Calculated properties

N12 gives La2Rh [P-3m1] an average volume per atom of 32 A^3/atom.
LAK predicts that L12 CrPt3 ((001) in-plane biaxial strain of -0.75%) has an average volume per atom of 15 A^3/atom. Experimentally, unstrained CrPt3 (Pm-3m) has a volume of 14.52 Å³/atom (diffraction).
PBEsol gives TlCdRhCl6 [P312] ((10-10) in-plane biaxial strain of +0.5%) an average volume per atom of 28 A^3/atom.
PBEsol predicts that ZrTiRuN3 [P312] has an average volume per atom of 10 A^3/atom.